Simulation summary

compound & symmetry & case & functional & result & experiment \\
\hline
CaPbZrTiO$_6$ & Pm & biaxially strained by +3% in the (010) plane & PBEsol & lattice constant a 4.466 Å; lattice constant b 3.826 Å; lattice constant c 8.088 Å; density 5.795 g/cm³; mean distance to the nearest neighbour 2.012 Å; shortest distance from Ti to its first shell of neighbours 1.749 Å & - \\
TaTiO$_4$ & Cmmm & biaxially strained by -1.5% in the (100) plane & PBE & lattice constant a 6.715 Å; lattice constant b 6.712 Å; lattice constant c 2.977 Å; density 7.247 g/cm³; mean distance to the nearest neighbour 2.002 Å; shortest distance from Ta to its first shell of neighbours 2.010 Å & - \\
PbAl2HfO6 & Imm2 & - & PBE & lattice constant a 5.449 Å; lattice constant b 7.524 Å; lattice constant c 5.286 Å; density 8.209 g/cm³; mean distance to the nearest neighbour 1.980 Å; shortest distance from O to its first shell of neighbours 1.854 Å & - \\
MgNiB & P6$_2$22 & - & PBE & lattice constant a 5.044 Å; lattice constant c 9.244 Å & - \\
NbWO$_4$ & Cmmm & biaxially strained by +1% in the (001) plane & PBE & lattice constant a 7.107 Å; lattice constant b 7.166 Å; lattice constant c 2.774 Å; density 8.009 g/cm³; mean distance to the nearest neighbour 2.018 Å; shortest distance from Nb to its first shell of neighbours 2.071 Å & - \\
SnGeS$_4$ & P$\bar{3}$m1 & - & rev-vdW-DF2 & lattice constant a 3.563 Å; lattice constant c 11.68 Å; density 4.135 g/cm³; mean distance to the nearest neighbour 2.515 Å; shortest distance from S to its first shell of neighbours 2.470 Å; longest distance from S to its first shell of neighbours 2.561 Å & - \\
In6WO12 & R-3 & - & PBEsol & lattice constant a 9.529 Å; lattice constant c 8.959 Å; density 7.528 g/cm³; mean distance to the nearest neighbour 2.025 Å & a = 9.48, c = 8.941 Å (rhombohedral, powder, X-ray diffraction) \\
HfGe2NbO8 & C222 & +1.2% uniaxial strain along [010] & PBE & lattice constant a 5.486 Å; lattice constant b 10.32 Å; lattice constant c 5.486 Å; density 5.822 g/cm³; mean distance to the nearest neighbour 1.982 Å; shortest distance from O to its first shell of neighbours 1.960 Å & - \\
Mg2ZnO3 & C2/m & -3% biaxial strain in the (010) plane & PBE & lattice constant a 5.087 Å; lattice constant b 9.252 Å; lattice constant c 5.078 Å; density 4.777 g/cm³; mean distance to the nearest neighbour 2.068 Å; shortest distance from Zn to its first shell of neighbours 2.101 Å & - \\
Pb4S3Se & P4/mmm & - & PBEsol & lattice constant a 4.208 Å; lattice constant c 11.90 Å; density 7.912 g/cm³; mean distance to the nearest neighbour 2.947 Å & - \\
Ag$_2$ZnO$_2$ & P2$_1$/c & biaxially strained by +1% in the (100) plane & PBE & lattice constant a 8.252 Å; lattice constant b 5.825 Å; lattice constant c 6.295 Å; density 6.873 g/cm³; mean distance to the nearest neighbour 2.066 Å; shortest distance from O to its first shell of neighbours 1.963 Å & - \\
Co$_6$Cd$_4$B & P6$_3$/mmc & - & PBE & lattice constant a 5.291 Å; lattice constant c 13.34 Å & - \\
TiHf3C3N & R3m & -0.5% biaxial strain in the (0001) plane & PBEsol & lattice constant a 3.180 Å; lattice constant c 31.25 Å; density 11.53 g/cm³; mean distance to the nearest neighbour 2.228 Å; shortest distance from N to its first shell of neighbours 2.231 Å; longest distance from N to its first shell of neighbours 2.253 Å & - \\
InAl4P2As3 & R3m & +1% uniaxial strain along [0001] & PBEsol & lattice constant a 4.000 Å; lattice constant c 49.78 Å; density 3.679 g/cm³; mean distance to the nearest neighbour 2.442 Å; shortest distance from P to its first shell of neighbours 2.384 Å; longest distance from P to its first shell of neighbours 2.555 Å & - \\
CoNiB & Ima2 & - & PBEsol & lattice constant a 4.157 Å; lattice constant b 4.916 Å; lattice constant c 4.921 Å; density 8.483 g/cm³; mean distance to the nearest neighbour 2.092 Å; shortest distance from Co to its first shell of neighbours 2.095 Å & - \\
Ge$_2$SiC & Pmm2 & +2% [010] uniaxial strain & PBE & lattice constant a 3.206 Å; lattice constant b 3.886 Å; lattice constant c 5.299 Å; density 4.662 g/cm³; mean distance to the nearest neighbour 2.090 Å; shortest distance from Ge to its first shell of neighbours 2.152 Å & - \\
V$_2$Mn$_{12}$P$_7$ & P$\bar{6}$ & - & PBE & lattice constant a 9.045 Å; lattice constant c 3.518 Å & - \\
CsBSe3 & P21/c & -2% uniaxial strain along [010] & PBEsol & lattice constant a 7.586 Å; lattice constant b 12.43 Å; lattice constant c 6.182 Å; density 4.491 g/cm³; mean distance to the nearest neighbour 2.358 Å; shortest distance from Cs to its first shell of neighbours 3.588 Å & CsBSe3 (P21/c): a = 7.57, b = 12.791, c = 6.171 Å (X-ray diffraction, on the paper's own axes) \\
Ti$_3$Co$_3$GeSi$_2$ & P$\bar{6}$2m & - & PBE & lattice constant a 6.050 Å; lattice constant c 3.775 Å; density 6.233 g/cm³; mean distance to the nearest neighbour 2.421 Å & - \\
Ti$_3$Nb$_2$Ru$_5$ & P2/m & +0.8% [100] uniaxial strain & r2SCAN & lattice constant a 6.988 Å; lattice constant b 3.093 Å; lattice constant c 6.950 Å; density 9.229 g/cm³; mean distance to the nearest neighbour 2.668 Å; shortest distance from Ti to its first shell of neighbours 2.642 Å & - \\
LiFeHf$_2$O$_6$ & Pmm2 & pressurized to 8 GPa & r2SCAN & lattice constant a 3.418 Å; lattice constant b 8.666 Å; lattice constant c 3.935 Å; density 7.349 g/cm³; mean distance to the nearest neighbour 1.981 Å; mean distance from the Hf site to its 6 nearest neighbours 2.130 Å & - \\
Sc$_5$InN$_6$ & P2/m & - & PBEsol & lattice constant a 5.517 Å; lattice constant b 3.190 Å; lattice constant c 7.791 Å; density 5.130 g/cm³; mean distance to the nearest neighbour 2.227 Å; β of the conventional cell 90.30 ° & - \\
CoMnFeO$_4$ & C2/c & - & PBE+U & lattice constant a 8.351 Å; lattice constant b 8.390 Å; lattice constant c 6.058 Å; β of the conventional cell 132.9 ° & - \\
Cd$_6$S$_5$Te & P3m1 & biaxially strained by -2.25% in the (0001) plane & PBEsol & lattice constant a 4.099 Å; lattice constant c 21.08 Å; density 5.210 g/cm³; mean distance to the nearest neighbour 2.531 Å; shortest distance from Cd to its first shell of neighbours 2.486 Å; longest distance from Cd to its first shell of neighbours 2.797 Å & - \\